{"compound": "ilmenite-type potassium metaantimonate", "system": "(0001) surface plane", "method": "r2SCAN+rVV10", "VBM depth below vacuum [eV]": 4.18}
{"compound": "LiCu2TaTe4", "space_group": "P-42m", "system": "(001) surface", "method": "r2SCAN+rVV10", "VBM depth below vacuum [eV]": 3.67}
{"compound": "TiO(NO3)2 (titanyl nitrate)", "space_group": "Fdd2, no. 43", "system": "(010) surface plane", "method": "r2SCAN+U+rVV10", "VBM depth below vacuum [eV]": 8.85}
{"compound": "zinc-blende ZnSe", "system": "(110) surface plane", "method": "r2SCAN+rVV10", "VBM depth below vacuum [eV]": 5.95, "experimental value": "ionisation energy = 6.82 eV ((110) face)"}
{"compound": "BiGaSe3", "space_group": "Ama2, no. 40", "system": "(010) surface plane", "method": "r2SCAN+rVV10", "VBM depth below vacuum [eV]": 6.04}
{"compound": "Ba2MgSe3", "space_group": "Pnma, no. 62", "system": "(210) surface plane", "method": "r2SCAN+rVV10", "VBM depth below vacuum [eV]": 4.35}
{"compound": "Ca4Bi2Se", "space_group": "Fd-3m, no. 227", "system": "(310) surface plane", "method": "r²SCAN", "VBM depth below vacuum [eV]": 3.37}
{"compound": "AlIrO3", "space_group": "P63/mmc", "system": "(0001) surface", "method": "r²SCAN", "VBM depth below vacuum [eV]": 5.37}
{"compound": "ScInAl2O6", "space_group": "P-3m1, no. 164", "system": "(01-13) surface plane", "method": "r²SCAN", "VBM depth below vacuum [eV]": 6.78}
{"compound": "KBa3ZnTa3N8", "space_group": "P21/c, no. 14", "system": "(001) surface plane", "method": "r²SCAN", "VBM depth below vacuum [eV]": 2.82}
{"compound": "Mg2SiO4 (magnesium orthosilicate)", "space_group": "Fd-3m, no. 227", "system": "(100) surface plane", "method": "r²SCAN", "VBM depth below vacuum [eV]": 7.74}
{"compound": "Al3VO6", "space_group": "P-1", "system": "(1-10) surface", "method": "r2SCAN+U", "VBM depth below vacuum [eV]": 4.93}
{"compound": "Cs2Mg2Mo3O12", "space_group": "P213", "system": "(100) surface", "method": "r²SCAN", "VBM depth below vacuum [eV]": 6.58}
{"compound": "LiCa2Cl5", "space_group": "P-1, no. 2", "system": "(001) surface plane", "method": "r2SCAN+rVV10", "VBM depth below vacuum [eV]": 8.19}
{"compound": "In4AlAs5", "space_group": "I-4", "system": "(120) surface", "method": "r²SCAN", "VBM depth below vacuum [eV]": 5.21}
{"compound": "double perovskite Ca2CoTaO6", "system": "(11-3) surface plane, spin polarization neglected", "method": "r²SCAN", "VBM depth below vacuum [eV]": 5.49}
{"compound": "NaAlGe2P4", "space_group": "Pc, no. 7", "system": "(010) surface plane", "method": "r²SCAN", "VBM depth below vacuum [eV]": 4.62}
{"compound": "RbKNaBiTe3", "space_group": "P213, no. 198", "system": "(100) surface plane", "method": "r2SCAN+rVV10", "VBM depth below vacuum [eV]": 4.64}
{"compound": "Be2AlSbTe2", "space_group": "Imm2, no. 44", "system": "(100) surface plane", "method": "r2SCAN+rVV10", "VBM depth below vacuum [eV]": 4.88}
{"compound": "LiSrBiMoO6", "space_group": "P21, no. 4", "system": "(101) surface plane", "method": "r²SCAN", "VBM depth below vacuum [eV]": 5.70}
{"compound": "KY2SbTe2", "space_group": "P-3m1, no. 164", "system": "(01-12) surface plane", "method": "r2SCAN+rVV10", "VBM depth below vacuum [eV]": 4.32}
{"compound": "PbSbTeSeI", "space_group": "Pnma", "system": "(100) surface", "method": "r2SCAN+rVV10", "VBM depth below vacuum [eV]": 5.31}
{"compound": "BaO (barium oxide)", "space_group": "F-43m, no. 216", "system": "(110) surface plane", "method": "r²SCAN", "VBM depth below vacuum [eV]": 2.92, "experimental value": "BaO (Fm-3m): ionisation energy = 5 eV (photoemission threshold)"}
{"compound": "Na2GeSe3", "space_group": "Cmc21, no. 36", "system": "(100) surface plane", "method": "r2SCAN+rVV10", "VBM depth below vacuum [eV]": 5.03}
{"compound": "Cs6KBi3F20", "space_group": "Fmm2", "system": "(100) surface", "method": "r2SCAN+rVV10", "VBM depth below vacuum [eV]": 7.02}
{"compound": "Y2Po3", "space_group": "R-3m, no. 166", "system": "(0001) surface plane", "method": "r²SCAN", "VBM depth below vacuum [eV]": 5.54}
{"compound": "BeWO4 (beryllium tungstate)", "space_group": "F-43m, no. 216", "system": "(110) surface plane", "method": "r²SCAN", "VBM depth below vacuum [eV]": 8.72}
{"compound": "MgSe (magnesium selenide)", "space_group": "P63/mmc, no. 194", "system": "(0001) surface plane", "method": "r²SCAN", "VBM depth below vacuum [eV]": 5.85}
{"compound": "KNa2AuO2", "space_group": "Pnnm, no. 58", "system": "(110) surface plane", "method": "r²SCAN", "VBM depth below vacuum [eV]": 2.43}
{"compound": "Sr3AsN", "space_group": "Pnma, no. 62", "system": "(100) surface plane", "method": "r²SCAN", "VBM depth below vacuum [eV]": 1.77}
{"compound": "SrLaMgTaO6", "space_group": "P21, no. 4", "system": "(100) surface plane", "method": "r²SCAN", "VBM depth below vacuum [eV]": 6.42}
{"compound": "HfOS (hafnium oxysulfide)", "space_group": "P4/nmm, no. 129", "system": "(001) surface plane", "method": "r²SCAN", "VBM depth below vacuum [eV]": 7.09}